Simulation summary

Crystal; Symmetry; Case; experiment; Functional; Remark; Result
8H-SiC; P63mc; started as P63mc (form 1); SiC (β, F-43m): formation enthalpy -65 kJ/mol, or -0.337 eV/atom (298.15 K); PW91; doubtful: it includes the strain energy of another functional's geometry; E_f -0.3 eV per atom
orthorhombic Cd2ZnS3; Imm2; -; -; DFT-LDA; -; Debye temperature derived from elastic moduli 261.3 K
monoclinic CdZn2O3; Cm; uniaxial [010] strain of +1%; -; PET-OMat-S (machine-learned potential); -; atomic volume 14 Å³/atom
stannite Cu2HgSiTe4; I-42m; under biaxial strain of -3.6% in the (001) plane; -; MACE-MPA-0 (machine-learned potential); -; "elastic strain energy 13.23 meV/atom; mean in-plane normal stress in the tension-positive convention -2.061 GPa"
monoclinic hexaiododisilane; C2/m; -; -; r²SCAN+D3(BJ); -; softest optical mode frequency at q = 0 (negative if unstable) 20.42 cm⁻¹
orthorhombic Na2ZnPbO4; C2221; -; -; MACE-MPA-0+D3(BJ) (machine-learned potential); -; softest optical mode frequency at q = 0 (negative if unstable) 40.08 cm⁻¹
monoclinic ordered CuIn0.5Al0.5O2; C2/m; under biaxial strain of -1% in the (001) plane; -; RPBE; -; calculated minimum direct energy gap 0.938 eV
hexagonal PtAu; P-6m2; -; -; DFT-LDA; -; "theoretical density 20.78 g/cm3; mean nearest-neighbour distance 2.758 Å; length of lattice vector a 2.758 Å; c 4.757 Å; shortest interatomic distance involving Au 2.758 Å"
delta-gallium(II) selenide; -; +2.4% (0001) biaxial strain, out-of-plane dimension fixed; GaSe (P63mc): band gap 3.5 eV (film, 1 layer, 77 K, scanning tunnelling spectroscopy); HSE06@PBE; -; calculated VBM–CBM gap 1.0 eV
AlVC2; P3m1; +2% biaxial strain in the (0001) plane, other dimensions held; -; PET-OMAD-S (machine-learned potential); -; "elastic strain energy 12.80 meV/atom; mean in-plane normal stress in the tension-positive convention 9.306 GPa"
monoclinic TaVO5; Pm; in the TaNbO5 lattice; -; r²SCAN; -; calculated minimum direct energy gap 1.157 eV
orthorhombic IrNiGeSi; Pmn21; -; -; GGA-PBEsol; -; E_f -0.5 eV per atom